Compound  Symmetry  Case  Method  Result  observed
CH3N3O2S  P-1  [001] axis strained uniaxially by +2%  HSE06+D3  calculated band gap Eg 5.8 eV  -
Y2TaCo2  Immm  biaxially strained by +1.5% in the (001) plane  SOGGA  V/N 19 Å³/atom  -
C20H14N4  P-1  6 GPa  SCC-DFTB+LJ (tight binding)  calculated band gap Eg 2.2 eV  -
LaCd2SiN  Cmcm  -  r²SCAN  V/N 20 Å³/atom  -
InGa7Te3Se5  P3m1  -  HSE06+D3  calculated min. direct gap 1.008 eV  -
Ca2Ni3CuSnSi  P3m1  -  MACE-MPA-0 (machine-learned potential)  formation energy -0.4 eV atom⁻¹  -
Cd2HgSeTe2  Imm2  -  r²SCAN+SOC  calculated band gap Eg 0.0 eV  -
C10H7N3  P-1  biaxially strained by -1.2% in the (010) plane  HSE06+D3(BJ)  calculated band gap Eg 3.1 eV  -
TiTaAl6  C2/m  -  PET-OMat-S (machine-learned potential)  V/N 16 Å³/atom  -
1T-VSe2  -  1.5 GPa  rVV10  lattice constant a 3.390 angstrom; unit-cell edge length c 6.050 angstrom; ρ_calc 5.761 g cm⁻³; mean NN distance 2.509 angstrom; shortest V–neighbor distance in the first coordination shell 2.509 angstrom; longest V bond length in the first coordination shell 2.509 angstrom  VSe2 (CdI2 type, P-3m1) at ambient pressure: a = 3.348, c = 6.122 Å
ZrSSe  P63mc  -  rev-vdW-DF2  calculated band gap Eg 0.6 eV  ZrSSe (P-3m1): band gap = 1.46 eV (single crystal, n-type, approximate)
ordered NiTe0.5Se1.5  Pm  -  rev-vdW-DF2  V/N 19 Å³/atom  -
1:2 ordered perovskite Ba3CoNb2O9  -  -  r²SCAN  net magnetic moment μ 0.2 μ_B/atom  saturation moment per atom = 0.1 μB (powder, in a saturating field, 0.5 K, SQUID magnetometry)
CaNiSnGe2  I4mm  -  rMS-RPBEl  N(E) within ~0.2 eV of EF 0.349 states/eV per atom  -
Pb2Zn2SeTe3  P-4m2  6 GPa  r²SCAN  V/N 30 Å³/atom  -
CaNi3Si2  P6/mmm  biaxially strained by -1% in the (10-10) plane  WC  calculated band gap Eg 0.0 eV  -